DFT results

| compound | symmetry | case | theory | remark | result | lab value |
|---|---|---|---|---|---|---|
| CoPdSe3 | R3c, rhombohedral | - | DFT (r2SCAN) | - | electronic density of states near the Fermi level (within about 0.2 eV) 0.627 states/eV per atom | - |
| alpha-molybdenum trioxide | - | +0.8% (010) biaxial strain | r2SCAN+rVV10 | - | strain energy Es 0.306 meV/atom; mean in-plane stress (negative in compression) 0.892 GPa | - |
| LiAg2PCl6 | R3, rhombohedral | - | SevenNet-0+D3(BJ) (machine-learned potential) | - | formation enthalpy -0.86 eV/atom | - |
| La2AgAs2O | C2/m, monoclinic | [001] axis strained uniaxially by -0.8% | hybrid DFT (HSE06) | - | average volume per atom 22.3 A^3/atom | - |
| VWTa2C4 | R-3m, rhombohedral | - | MACE-MPA-0 (machine-learned potential) | - | formation enthalpy -0.37 eV/atom | - |
| RbK2Cu3P2 | R-3m, rhombohedral | - | DFT (PBEsol) | doubtful | electron band mass 0.39 m₀ | - |
| SrPd2SnP | I4mm, tetragonal | -2.4% (001) biaxial strain | MS2 | - | electronic density of states near the Fermi level (within about 0.2 eV) 0.488 states/eV per atom | - |
| CaCrBr6 | R-3, rhombohedral | - | r2SCAN+SOC | - | electronic density of states near the Fermi level (within about 0.2 eV) 0.650 states/eV per atom; largest single-site spin moment (m_max) 2.921 Bohr magnetons; maximum on-site orbital magnetic moment (absolute value) 0.013 Bohr magnetons | - |
| C16H6S6 | C2/c, monoclinic | under 2 GPa | PET-MAD-S 1.6+D3(BJ) (machine-learned potential) | - | average volume per atom 11.3 A^3/atom | C16H6S6 (C2/c) at ambient pressure: volume 12.73 Å³/atom (160 K, diffraction) |
| Y3Cu4As4 | Immm, orthorhombic | - | DFT (PBEsol) | - | electronic density of states near the Fermi level (within about 0.4 eV) 0.416 states/eV per atom | - |
| NiCu | P3m1, trigonal | under 2 GPa | rSCAN | - | calculated band gap Eg 0.00 eV | - |
| Zr5S4 | I4/m | -0.75% biaxial strain in the (001) plane | DFT (r2SCAN) | - | average volume per atom 20.4 A^3/atom | - |
| kesterite CZTSe | - | [100] axis strained uniaxially by -1% | PET-OMat-S (machine-learned potential) | - | strain energy Es 0.298 meV/atom; longitudinal stress in uniaxial tension (+) or compression (−) -0.387 GPa | - |
| TaCo2B4 | Immm, orthorhombic | - | DFT (PBEsol) | - | elastic-constant Debye temperature TD 750.5 K | - |
| Li2MgCl4 | Cmmm | - | AM05 | - | formation enthalpy -1.92 eV/atom | - |
| Zr2Ti5C3N4 | R3m | -1.2% biaxial strain in the (0001) plane | PET-OMat-S (machine-learned potential) | - | average volume per atom 10.5 A^3/atom | - |
| UCu2P2 | P-3m1 | +2.25% biaxial strain in the (10-10) plane, other dimensions held | DFT (r2SCAN) | - | electronic density of states near the Fermi level (within about 0.2 eV) 0.344 states/eV per atom; spin polarisation in the vicinity of the Fermi level 88.81 %; largest single-site spin moment (m_max) 2.099 Bohr magnetons | unstrained UCu2P2 (P-3m1): ordered moment 2 μB (for U) |
| MnZn | P4/mmm, tetragonal | - | optB88-vdW | - | electronic density of states near the Fermi level (within about 0.2 eV) 0.716 states/eV per atom; Fermi velocity averaged over the Fermi surface 4.028 10⁵ m/s; spin polarisation in the vicinity of the Fermi level -42.53 %; largest single-site spin moment (m_max) 2.864 Bohr magnetons | Mn0.50Zn0.50 (alloy, β1, CsCl type, Pm-3m): ordered moment 3.4 μB (for Mn, canted, total Mn moment, neutron diffraction) |
| Hg2SnS2Te | I4/mmm, tetragonal | - | SCAN | - | electronic density of states near the Fermi level (within about 0.2 eV) 0.274 states/eV per atom | - |
| Au3AgSn3 | Cm, monoclinic | keeping the Ni3AgSn3 lattice | BEEF-vdW | - | electronic density of states near the Fermi level (within about 0.2 eV) 0.284 states/eV per atom | - |
| Hg3Zn2S5 | Cm, monoclinic | - | Stillinger-Weber (force field) | - | Hill-averaged shear modulus GH 23.55 GPa; Young's modulus E in the Hill approximation 63.94 GPa; Poisson's ratio (Voigt–Reuss–Hill average) 0.357; longitudinal wave speed cL in a polycrystal 4.046 km/s; aggregate shear-wave velocity VS 1.906 km/s; elastic-constant Debye temperature TD 225.0 K | - |
| Ti4IrAu | P4/mmm, tetragonal | - | SevenNet-0 (machine-learned potential) | - | K0 159 GPa | - |
| RbRaF6 | P3, trigonal | - | HISS | - | calculated band gap Eg 0.00 eV | - |
| Na2CO3 (sodium carbonate) | P6_3/mmc, hexagonal | -1.5% (0001) biaxial strain | DFT (r2SCAN) | - | average volume per atom 11.9 A^3/atom | unstrained Na2CO3 (C2/m): volume 11.52 Å³/atom (diffraction) |